Simulation summary

According to r2SCAN, an AcSi₂(103) slab (space group I4₁/amd) has a surface energy per unit area of 0.76 J m⁻². At the r²SCAN+U level, Mo₂O₁₁P₃ (space group C2) shows a magnetization M of 0.00 μB per atom. At the r2SCAN level, cadmium hafnate (space group R-3) shows an average volume per atom of 13.1 A^3/atom. At the r²SCAN+rVV10 level, Co₂TaTe₂ (space group Pnma) shows a shear modulus of 27 GPa and a Young's modulus of 70 GPa. According to r2SCAN, BiIn₁₅O₄₀Pb₈ (space group Cm) has a heat of formation of -1.45 eV/atom. According to RPBE, the (112) surface of TmCuGa3 (space group I4mm) has an adsorption energy of intact N₂ (RPBE) of -0.20 eV. At the r2SCAN level, ScMg2Ag (space group Fm-3m) shows an average volume per atom of 19.7 A^3/atom. At the r2SCAN level, a CuGaMn(11-20) slab (space group P6₃/mmc) shows a surface energy per unit area of 1.51 J m⁻². According to HSE06, BeS₄Zn₃ (space group I-42m) has a computed bandgap of 4.00 eV. At the r²SCAN+rVV10 level, Ge₃Na₂Zn (space group Cm) shows a magnetization M of 0.00 μB per atom. At the r²SCAN+rVV10 level, Al₃₁Bi₁₆CuSb₁₆ (space group C2) shows a magnetization M of 0.00 μB per atom. At the r²SCAN+D4 level, Bi₂GeTe₄ (space group R-3m) shows a ρ of 7.24 g/cm3 and a ΔE vs. competing phases of 27 meV per atom. As measured, it has a density of 7.512 g/cm³ (trigonal, X-ray density). At the r²SCAN+rVV10 level, Ba₃OTeTl (space group Cmcm) (no spin) shows a heat of formation of -1.75 eV/atom. According to PBEsol, Ir₃Zn (space group R-3m) has a magnetization M of 0.00 μB per atom. At the r2SCAN level, the (001) surface of KCaP (space group P4/nmm) shows an ionization potential of 2.47 eV. At the r2SCAN level, a Ca₂GaZn₃(001) slab (space group Cm) shows a surface energy per unit area of 0.72 J m⁻². At the r2SCAN level, Sc₃Si₈Zr (space group Pmm2) shows a surface energy for the energetically favored orientation and termination of 1.30 J m⁻². According to r²SCAN+rVV10, CoGa₁₁Se₃₀ (space group P1) has an average volume per atom of 24.9 A^3/atom. At the r²SCAN+rVV10 level, SrPdIn (space group Pnma) shows a shear modulus of 25 GPa and a Young's modulus of 66 GPa. According to r2SCAN, BiCaO₆SrY (space group P2₁) has an average volume per atom of 14.3 A^3/atom. At the LDA level, the (001) surface of Hf3SnN (space group Cmcm) shows a surface energy per unit area of 2.09 J m⁻². At the r2SCAN level, a dilute N impurity in AlC₃Nb₄ MAX phase shows a heat of solution of nitrogen on the carbon sublattice of -1.98 eV, a heat of solution of nitrogen on the carbon sublattice at the solubility limit of 0.79 eV and a volume change per N atom substituting for C of -0.1 Å3. According to r²SCAN+rVV10, a neutral tellurium monovacancy (VTe) in AlCdSbTe (space group R3m) has a vacancy-induced change in total magnetic moment of 0.00 μ_B. According to r2SCAN, Eu₃O₇V₂ (space group I4/mmm) has a ρ of 7.61 g/cm3, a ΔE vs. competing phases of 5 meV per atom, a cohesive energy of 6.09 eV/atom and a D(EF) of 0.94 per eV per atom. According to rev-vdW-DF2, 2H-tungsten(IV) sulfide has an average volume per atom of 18.0 A^3/atom. Experimentally, it has a volume of 17.68 Å³/atom (diffraction). According to r2SCAN, Bi₂Pd₃Sr (space group C2/m) has a bulk modulus B of 71 GPa. According to r2SCAN, AsSc₅Se₄ (space group Immm) has a magnetization M of 0.00 μB per atom. At the r²SCAN+rVV10 level, a 2H-molybdenum(IV) selenide(0001) slab shows an ionization potential of 5.36 eV. According to r²SCAN+rVV10, MoPd₇Se₁₆ (space group R-3) has a ρ of 7.39 g/cm3, a ΔE vs. competing phases of 71 meV per atom, a cohesive energy of 3.65 eV/atom and a D(EF) of 0.45 per eV per atom. At the r²SCAN+rVV10 level, the (111) surface of PdSnSe2 (space group Pmn21) shows a surface energy per unit area of 0.59 J m⁻². At the HSE06 level, Mg₂MnNb₂O₈ (space group C2/c) shows a magnetization M of 0.00 μB per atom. According to r²SCAN+rVV10, an oxygen interstitial defect (Oᵢ) in AgCu₂SbTe₄ (space group I-42m) has a binding energy Eb of one inserted O atom of 0.71 eV, an effective volume of one added oxygen atom of 10.0 Å3 and a M_tot(host cell + one O atom) − M_tot(host cell) of 0.00 μ_B.